Simulation summary

Formula, Symmetry, Method, Volume [Å³ per atom], experiment
hexagonal Ni5Sc, "P6/mmm, No. 191", MACE-MPA-0 (machine-learned potential), 12.9, volume = 12.34 Å³/atom (diffraction)
rhombohedral CSi3, "R-3m, No. 166", MACE-MPA-0 (machine-learned potential), 15.0, -